r2SCAN+SOC predicts that the (001) surface of CaMgPd (Pnma) (12.6 Å film) has a WF of 2.81 eV.

HSE06 gives the (010) surface of strontium iodide (SrI2) (Pbca) (7.6 Å thin film) a ⟨d_NN⟩ of 3.202 Å, a separation of the film's two opposite outermost atomic planes of 4.483 Å and a minimum distance between any two atoms of 3.188 Å.

DSH gives chalcopyrite magnesium silicon arsenide (I-42d) a calculated widest gap in the density of states around E_F of 1.937 eV and a calculated occupied-unoccupied gap of 1.937 eV. Experimentally, it has a band gap of 1.83 eV.

rVV10 gives the BiNiTe(110) surface (Pmn21) (12.7 Å thin film) a WF of 4.57 eV.

LDA predicts that the Br2Cl4Cs2Zr(100) surface (C2/m) (12.8 Å thin film) has an EA of 3.08 eV.

HSE06 gives Ni6PtZn2 (C2/m) a calculated bandgap energy of 0.00 eV.

r²SCAN gives Ag3Al (C2/m) a D(E) averaged from about 0.4 eV below to about 0.4 eV above E_F of 0.268 states/eV per atom.

r²SCAN predicts that FePd4 (I4/m) has a D(E) averaged from about 0.4 eV below to about 0.4 eV above E_F of 0.844 states/eV per atom, a spin polarisation near the Fermi level of -50.24 %, an arithmetic mean of the Voigt and Reuss shear moduli of 54.13 GPa, an E_VRH of 147.9 GPa, a second-order elastic constant C11 of 240.9 GPa and a second-order elastic constant C12 of 143.7 GPa.

HSE06 gives the Ag2S3(010) surface (Fdd2) (12.3 Å thin film) a calculated lowest direct bandgap of 2.511 eV.

PBEsol+DMFT gives cobalt digermanide (CoGe2) (Fm-3m) a largest persistent d-electron local moment in the paramagnet of 0.075 Bohr magnetons, a maximum instantaneous local moment of a d shell of 1.331 Bohr magnetons and a quasiparticle mass enhancement factor m*/m_b of 1.182.

r²SCAN predicts that Ga5MgPt4 (Cm) has an E_f of -0.70 eV/atom.

r²SCAN predicts that Cd4GeSe8Si (Amm2) has an E_f of -0.61 eV/atom.

HSE06 predicts that Sn on the Pt site (site 3 of 4) in beta-NbPt3 (1/24 substitution) has a D(E) averaged from about 0.4 eV below to about 0.4 eV above E_F of 0.376 states/eV per atom.

TM gives CrGa4Ti4W (P4/m) a cell volume per atom of 15.5 Å³/atom.

r2SCAN+rVV10 predicts that O substituting for F in KFeF3 (Pm-3m) (8.33% O) has a D(E) averaged from about 0.4 eV below to about 0.4 eV above E_F of 0.361 states/eV per atom, a spin polarisation near the Fermi level of -99.99 %, a net spin magnetisation per cell of 17 Bohr magnetons and a maximum local spin moment of 3.757 Bohr magnetons.

BEEF-vdW gives Mn substituting for Cu (5-fold site) in Sr2AgCu3P4 (C222) (1 in 9) a D(E) averaged from about 0.4 eV below to about 0.4 eV above E_F of 0.349 states/eV per atom.

HSE06 gives Pb on the Al site in cubic Laves phase lanthanum dialuminide (Fd-3m) (1/32 substitution) (remark: doubtful: it includes the strain energy of another functional's geometry) an energy of substitution of 0.28 eV.

TM predicts that a (110) film of AgBSe2 (about 8 Å thick (on the ordered crystal's own axes)) has a calculated bandgap energy of 1.64 eV.

r²SCAN gives AlAs7Ga7Sb (R3m) a lattice parameter a of 4.051 Å and a cell length c of 79.38 Å.

r²SCAN gives a neutral Ti vacancy defect (15-fold site) in PtSb5Ti10 (I422) (32 atoms per supercell, pure elements as reference) a ΔE_f of 1.85 eV.

PET-OMat-S (machine-learned potential) gives PdV (P4/nmm) a cell volume per atom of 14.4 Å³/atom.

PBEsol predicts that anti-Ruddlesden–Popper Ca4As2O (I4/mmm) has a CBM effective mass of 0.26 m₀.

r²SCAN gives Zr on the Ca site in CaCu2O3 (Pmmn) (1/8 substitution) (remark: doubtful) an energy of substitution of -2.09 eV.

HSE06 gives Al3Co4Fe (P4/mmm) a D(E) averaged from about 0.2 eV below to about 0.2 eV above E_F of 0.147 states/eV per atom, a spin polarisation near the Fermi level of 35.55 % and a maximum local spin moment of 3.229 Bohr magnetons.

PBEsol predicts that Ga2Al3PAs4 (Imm2) has a bulk modulus K of 74 GPa.

HSE06 gives a (11-20) film of FePt2Au (about 8 Å thick, with Ag for the outermost Au) a D(E) averaged from about 0.2 eV below to about 0.2 eV above E_F of 0.274 states/eV per atom, a spin polarisation near the Fermi level of -33.67 % and a maximum local spin moment of 3.451 Bohr magnetons.

WC predicts that the HgS3Zn2(11-20) surface (R3m) (7.8 Å thin film) has an EA of 4.04 eV.

HISS gives Li on the Zn site (next to 4 S) in Mg2S3SeZn2 (R3m) (1/8 substitution) (remark: doubtful: the run may have ended in a false, metastable or unconverged electronic or spin state) a calculated widest gap in the density of states around E_F of 3.729 eV, a net spin magnetisation per cell of 0.000 Bohr magnetons and a maximum local spin moment of 0.085 Bohr magnetons.

HSE06 predicts that a neutral Zr vacancy defect in OZr2 (P-31m) (27 atoms per supercell) has a D(E) averaged from about 0.4 eV below to about 0.4 eV above E_F of 0.425 states/eV per atom.

PBEsol gives a neutral Lu vacancy defect in Lu3Pd4 (R-3) (28 atoms per supercell) a D(E) averaged from about 0.4 eV below to about 0.4 eV above E_F of 0.446 states/eV per atom.

revTPSS predicts that a neutral Ga vacancy defect in AuCa2Ga (P4/mmm) (32 atoms per supercell, pure elements as reference) (remark: doubtful: it includes the strain energy of another functional's geometry) has a ΔE_f of 0.99 eV.

r²SCAN gives a neutral Sc vacancy defect in NiPd2Sc3Sn3 (P-62m) (27 atoms per supercell) a D(E) averaged from about 0.4 eV below to about 0.4 eV above E_F of 0.404 states/eV per atom.